{"compound": "ZnSc2O4", "space_group": "Fd-3m", "method": "MACE-MPA-0 (machine-learned potential)", "volume [Å^3/atom]": 12.2}
{"compound": "Al3AsSb2", "space_group": "I-4m2, #119", "method": "PET-OMat-S (machine-learned potential)", "volume [Å^3/atom]": 27.9}
{"compound": "RbNbWO6", "space_group": "Imma, #74", "system": "on the lattice of CsNbWO6", "method": "DFT-PBEsol", "theoretical direct band gap [eV]": 3.018}
{"compound": "CuAu-ordered GaAlAs2", "space_group": "P-4m2", "system": "-2% biaxial strain in the (001) plane", "method": "DFT (LDA)", "volume [Å^3/atom]": 21.8}
{"compound": "B1 titanium monocarbide", "system": "at 8 GPa", "method": "GFN1-xTB (tight binding)", "volume [Å^3/atom]": 9.5, "experiment": "TiC (Fm-3m) at ambient pressure: volume = 10.13 Å³/atom (diffraction)"}
{"compound": "CdGeNBi", "space_group": "P3m1, #156", "method": "PET-OMat-S (machine-learned potential)", "G_Hill [GPa]": 11.74, "VRH-averaged elastic modulus E [GPa]": 32.49, "elastic constant C11 [GPa]": 80.25, "elastic constant C12 [GPa]": 34.58, "elastic constant C13 [GPa]": 29.68, "elastic constant C33 [GPa]": 71.88}
{"compound": "ZrTi2PtSi4", "space_group": "Pm", "method": "rSCAN", "remark": "doubtful: it includes the strain energy of another functional's geometry", "E_form [eV per atom]": -0.62}
{"compound": "BiOBr (bismuthyl bromide)", "space_group": "Pnma, #62", "system": "+2.25% biaxial strain in the (001) plane", "method": "DFT-r2SCAN", "remark": "without LO-TO splitting", "highest Γ-point phonon frequency [cm^-1]": 509}
{"compound": "Sc4C3", "space_group": "R-3m", "method": "DFT (LDA)", "mass density [g/cm3]": 3.362, "mean nearest-neighbour (NN) spacing [Å]": 2.159, "lattice parameter along the a axis [Å]": 3.697, "c-axis lattice parameter [Å]": 27.02, "average distance from the Sc site to its 4 nearest neighbors [Å]": 2.264}
{"compound": "honeycomb sodium iridate", "system": "+1.5% uniaxial strain along [100]", "method": "DFT-PBE", "maximum first-shell Ir–neighbour separation r_max [Å]": 2.073, "mean lateral strain ε_lat [%]": -0.445}
{"compound": "ordered Ga0.625Al0.375Se", "space_group": "P3m1, #156", "system": "+2% biaxial strain in the (0001) plane, other dimensions held", "method": "PET-OMat-S+D3(BJ) (machine-learned potential)", "strain energy [meV per atom]": 6.881, "average in-plane stress (tensile positive) [GPa]": 2.156}
{"compound": "MoPt2-type VNi2", "system": "-2% uniaxial strain along [010]", "method": "DFT (LDA)", "N(E) within ~0.2 eV of EF [states/eV per atom]": 0.823, "mean Fermi speed [10⁵ m/s]": 3.532, "strain energy [meV per atom]": 2.156, "uniaxial stress σ (positive in tension) [GPa]": -2.887}